DFT results

As measured, unstrained SiC (F-43m) has a volume of 10.35 Å³/atom (diffraction).
Task: estimate the GGA-PBE result for beta-SiC (biaxially strained by -1% in the (001) plane).
Answer: volume per atom 10.4 Å3/atom

Q: What does PET-MAD-S 1.6 (machine-learned potential) give for TaNbC in P3m1 (-1.5% biaxial strain in the (0001) plane)?
A: The volume per atom is 13.7 Å3/atom.